Calculated properties

We ran PBE+D3(BJ) on ScB$_5$N$_6$ (space group P$\bar{6}$2m, No. 189) and found that its calculated E$_g$^dir is 2.522 eV.
We ran DFT (PBEsol) on TiNbAl$_6$ (space group C2/m, No. 12) (under biaxial strain of -2.4% in the (100) plane) and found that its unit-cell parameter a is 9.432 Å, its cell length b is 3.726 Å, its unit cell dimension c is 7.460 Å, its theoretical density is 4.175 g/cc, its ⟨d$_{NN}$⟩ is 2.631 Å and its shortest Al–neighbor distance in the first coordination shell is 2.619 Å.
When α-Bi$_2$Se$_3$ is calculated with r2SCAN+rVV10, the atomic volume is 29 Å3/atom. Measurements on it find a volume of 28.38 Å³/atom (diffraction).
When KCr$_2$F$_7$ (space group Cmmm, No. 65) is calculated with PBE+U, the largest atomic spin magnetic moment is 2.900 Bohr magnetons.
We ran r2SCAN meta-GGA on NaNiAlF$_6$ (space group P321, No. 150) and found that its largest atomic spin magnetic moment is 1.790 Bohr magnetons.
We ran AM05 on K$_2$RhF$_6$ (space group P$\bar{3}$m1, No. 164) and found that its density of states within about 0.2 eV of the Fermi energy is 0.792 states/eV per atom, its electron spin polarization in an energy window around E$_F$ is -95.92 % and its largest atomic spin magnetic moment is 0.656 Bohr magnetons.
We ran DFT (PBEsol) on beta′-MgAg and found that its density of states within about 0.4 eV of the Fermi energy is 0.283 states/eV per atom.
When GaAl2P3 (space group I-4m2) (+1% biaxial strain in the (100) plane) is calculated with rSCAN (remark: doubtful), the CBM effective mass is 0.34 m_e.
We ran DFT (PBEsol) on MnTi$_2$SnO$_6$ (space group R3, No. 146) and found that its unit-cell parameter a is 5.356 Å, its unit cell dimension c is 13.69 Å, its theoretical density is 5.352 g/cc, its ⟨d$_{NN}$⟩ is 1.962 Å, its shortest Ti–neighbor distance in the first coordination shell is 1.860 Å and its largest Ti–ligand distance in the first coordination shell is 2.089 Å.
We ran r2SCAN meta-GGA on In3As2Sb (space group Cm) (Cm order with 44% unlike pairs) and found that its calculated bandgap is 0.0 eV.
When TiGeO$_4$ (space group P$\bar{4}$2$_1$m, No. 113) is calculated with DFT (PBE), the calculated bandgap is 1.5 eV.
When Ti3SiGe4 (space group P-43m) is calculated with DFT (PBE), the atomic volume is 25 Å3/atom.
When 4H-Si (space group P63/mmc) is calculated with AM05, the calculated bandgap is 0.5 eV. Experiment gives Si (cubic, Fd-3m) a band gap of 1.12 eV (298 K).
We ran DFT (PBE) on ScNbO4 (space group Cmmm) and found that its CBM effective mass is 0.88 m_e.
When Zr6CN5 (space group P2/m) is calculated with SCAN, the density of states within about 0.4 eV of the Fermi energy is 0.297 states/eV per atom.
We ran HSE06@PBE on TaNbO$_5$ (space group P2$_1$/m, No. 11) and found that its calculated bandgap is 4.1 eV.
We ran MACE-MPA-0 (machine-learned potential) on MgZnSSe (space group P3m1, No. 156) and found that its formation energy per atom is -1.0 eV/atom.
When InScPI (space group P4mm) is calculated with rev-vdW-DF2, the theoretical density is 4.404 g/cc, the ⟨d$_{NN}$⟩ is 2.854 Å, the unit-cell parameter a is 3.688 Å, the unit cell dimension c is 8.808 Å and the ⟨d⟩ from the Sc site to its 5 NNs is 2.686 Å.
When Ga$_3$NO$_3$ (space group R$\bar{3}$m, No. 166) (uniaxial strain ∥ [11$\bar{2}$0]: +2%) is calculated with DFT (PBE), the mean transverse strain ε$_{trans}$ is -0.530 %.
When CaPb$_2$Sb$_2$ (space group P$\bar{3}$m1, No. 164) is calculated with DFT (PBEsol), the arithmetic mean of the Voigt and Reuss shear moduli is 5.34 GPa, the VRH-averaged elastic modulus E is 15.30 GPa, the elastic stiffness coefficient c$_{11}$ is 47.25 GPa, the elastic stiffness coefficient c$_{12}$ is 44.06 GPa, the elastic stiffness coefficient c$_{13}$ is 28.16 GPa and the elastic stiffness coefficient c$_{33}$ is 48.59 GPa.
When AlBN$_2$ (space group P3m1, No. 156) (under biaxial strain of -3.6% in the (0001) plane) is calculated with MACE-MPA-0 (machine-learned potential), the atomic volume is 8 Å3/atom.
When NbO$_2$ (space group I4$_1$/amd, No. 141) (under biaxial strain of -1.5% in the (110) plane) is calculated with DFT-LDA, the atomic volume is 11 Å3/atom. When unstrained NbO2 (I41/a) is measured, the volume is 11.71 Å³/atom (diffraction).
When MnZnTe$_2$ (space group P$\bar{3}$m1, No. 164) is calculated with DFT (PBE), the magnetic moment is 1.1 μ_B/atom.
We ran PBE+D3(BJ) on WTaS$_4$ (space group R3m, No. 160) and found that its theoretical density is 7.624 g/cc, its ⟨d$_{NN}$⟩ is 2.435 Å, its unit-cell parameter a is 3.230 Å, its unit cell dimension c is 35.65 Å and its ⟨d⟩ from the Ta site to its 6 NNs is 2.450 Å.